Within PBE, Zr2NbRu3Si3 (Amm2) is found to have a DOS within ~0.2 eV of E_F of 0.601 states/eV per atom.

RhCuAl4 (P4/mmm) was studied in MS2, where its DOS within ~0.2 eV of E_F equals 0.449 states/eV per atom.

RuTl2 (#141) was studied in PBEsol, where its DOS within ~0.2 eV of E_F equals 0.674 states/eV per atom.

Within r2SCAN, Ag (R-3m) is found to have a DOS within ~0.2 eV of E_F of 0.269 states/eV per atom and a mean Fermi speed of 13.78 10⁵ m/s.

Hf2NbO6 (#164) (+3% (0001) biaxial strain, out-of-plane dimension fixed) was studied in PBEsol (remark: doubtful: the average over energy may be far from the value at the Fermi level itself, and can even change the other way), where its DOS within ~0.2 eV of E_F equals 0.741 states/eV per atom.

Hg4Sb (R-3m) was studied in AM05, where its DOS within ~0.2 eV of E_F equals 0.372 states/eV per atom.

NiSi2 (#225) (uniaxially strained by -1.5% along [110]) was studied in r2SCAN, where its DOS within ~0.2 eV of E_F equals 0.277 states/eV per atom and its mean Fermi speed equals 6.689 10⁵ m/s.

LaMg3Si2 (#191) was studied in PBEsol, where its DOS within ~0.2 eV of E_F equals 0.492 states/eV per atom.

Within r2SCAN, MoFeB8 (C2/m) is found to have a DOS within ~0.2 eV of E_F of 0.084 states/eV per atom.

Cd4P2Se (#187) (in the Cd4As2Se lattice) was studied in PBEsol, where its DOS within ~0.2 eV of E_F equals 0.077 states/eV per atom.

BaSrMo2O6 (P4/mmm) (-1.2% biaxial strain in the (001) plane) was studied in SCAN, where its DOS within ~0.2 eV of E_F equals 0.341 states/eV per atom.

beta-MnO2 (#136) (under +6.75% shear between [100] and [001]) was studied in PBEsol, where its DOS within ~0.2 eV of E_F equals 0.255 states/eV per atom, its maximum spin magnetic moment on a single atom equals 2.422 Bohr magnetons, its ΔE vs. the undeformed cell equals 19.72 meV per atom and its shearing stress (τ) equals 10.29 GPa. Experimentally, unstrained MnO2 (P42/mnm) has an ordered moment of 2.34 μB (for Mn).

Hf2NbCN2 (Imm2) was studied in WC, where its DOS within ~0.2 eV of E_F equals 0.309 states/eV per atom.

Within SCAN, CNb (#225) (in the VC lattice) is found to have a DOS within ~0.2 eV of E_F of 0.277 states/eV per atom and a mean Fermi speed of 10.04 10⁵ m/s.

Within r2SCAN, CoCuSn2 (P-3m1) (-1.5% biaxial strain in the (11-20) plane, other dimensions held) is found to have a DOS within ~0.2 eV of E_F of 0.575 states/eV per atom, a mean Fermi speed of 5.980 10⁵ m/s, a ΔE vs. the undeformed cell of 6.716 meV per atom and a mean in-plane stress σ_∥ (positive = tensile) of -4.008 GPa.

HfNbSe4 (P2/m) was studied in PBE, where its DOS within ~0.2 eV of E_F equals 0.418 states/eV per atom.